Calculated properties

Formula  Space group  Case  Functional  Remark  Result  expt.
Ta2AsP  Imm2  3 + 3 superlattice  TASK  -  theoretical electronic band gap 0.00 eV  -
GeSeS  Pc  superlattice with a 1 + 1 repeat  vdW-DF-cx  -  average electron effective mass 0.78 mₑ  -
SnGeTe2  -  2D sheet, double layer, no relative rotation, tin above deeper-lying tellurium  vdW-DF2  -  density of electronic states g(E) within roughly 0.2 eV on either side of the Fermi level 0.228 states/eV per atom  -
HgSnSe2  -  2D sheet, bilayer, 0° twist, Se at the hollow site  r²SCAN+D3(BJ)  doubtful  E_vac − EF 4.23 eV  -
HgZnAg2Pd4  Pmma  superlattice with a 2 + 2 repeat  SOGGA11  -  atomic volume 16.7 Å³ per atom  -
PdNiCo4Zr4  Pmmn  superlattice with a 2 + 2 repeat  BLYP  doubtful: it includes the strain energy of another functional's geometry  ΔHf -0.36 eV atom⁻¹  -
CdCoNiIn  F-43m  -  LDA  not the ground state  magnetic moment per atom 0.06 Bohr magnetons per atom  -
Fe4Sc4Si3Ge  Pm  -  PET-OMat-S (machine-learned potential)  -  isotropic shear modulus μ (Hill approximation) 61.68 GPa; Young's modulus E in the Hill approximation 160.2 GPa; maximum zone-centre phonon frequency ω_max of the modelled cell 380.6 1/cm; ν_VRH 0.299; longitudinal acoustic velocity (polycrystalline average) 6.437 km s⁻¹; shear sound speed (polycrystalline) 3.447 km s⁻¹  -
ZnBa2  I4/mmm  -  HSE  doubtful: it includes the strain energy of another functional's geometry  ΔHf -0.13 eV atom⁻¹  -
Ga2K2O2TeS  Pmm2  superlattice with a 1 + 1 repeat  SevenNet-0 (machine-learned potential)  -  atomic volume 23.6 Å³ per atom  -
VWIr4  P2/c  2 + 2 superlattice  r²SCAN+D3(BJ)  -  theoretical electronic band gap 0.00 eV  -
TaNbMo6  P4/mmm  2 + 2 superlattice  MACE-MPA-0 (machine-learned potential)  -  ΔHf -0.09 eV atom⁻¹  -
perovskite KZnF3  Pm-3m  -  GGA-PBEsol  -  ΔHf -2.56 eV atom⁻¹  -
MgSrBa2Se2S2  Pm  superlattice with a 1 + 1 repeat  BEEF-vdW  -  average electron effective mass 0.47 mₑ  -
NiAs-type AlAs  P63/mmc  -  sX-LDA  -  atomic volume 17.3 Å³ per atom  AlAs (F-43m): volume 22.67 Å³/atom (diffraction)
Zr4In2AlGa  Cmmm  1 + 1 superlattice  OFR2  doubtful: differences from other cells or methods may come from unequal k-meshes, smearings or other settings  spectral reflectance at 589 nm 47.43 %; refractive index n (λ = 589 nm) 3.139; Im(ñ) at 589 nm 2.598; refractive index n (λ = 193 nm) 1.432; Im(ñ) at 193 nm 2.765  -
FeAlLa2O6  Fm-3m  superlattice with a 1 + 1 repeat  PBEsol+SOC  doubtful: the run may have ended in a false, metastable or unconverged electronic or spin state  density of electronic states g(E) within roughly 0.4 eV on either side of the Fermi level 0.511 states/eV per atom; maximum atom-resolved spin moment 2.891 μB; largest orbital moment magnitude on any atom 0.097 μB  -
MgSiAsP  P-4  superlattice with a 2 + 2 repeat  PET-MAD-S 1.6 (machine-learned potential)  -  bulk modulus B0 66 GPa  -
TaHfTe2Se2  Cm  -  r²SCAN+rVV10  -  ΔHf -0.92 eV atom⁻¹  -
AuPtTaMg  P4/mmm  superlattice with a 2 + 2 repeat  GGA-PBEsol  -  atomic volume 16.3 Å³ per atom  -
V2CrAl  P42/mmc  -  r²SCAN  -  density of electronic states g(E) within roughly 0.4 eV on either side of the Fermi level 1.164 states/eV per atom  -
Ti2Au  I4/mmm  -  GGA-PBEsol  -  density of electronic states g(E) within roughly 0.4 eV on either side of the Fermi level 0.766 states/eV per atom; isotropic shear modulus μ (Hill approximation) 54.67 GPa; Young's modulus E in the Hill approximation 146.2 GPa; C11 225.0 GPa; C12 79.65 GPa; C13 141.0 GPa  -
Rh2W  Cmcm  -  r²SCAN  -  density of electronic states g(E) within roughly 0.4 eV on either side of the Fermi level 0.690 states/eV per atom  -
Mo3W3Si2  R32  1 + 1 superlattice  vdW-DF3-opt1  -  ΔHf -0.19 eV atom⁻¹  -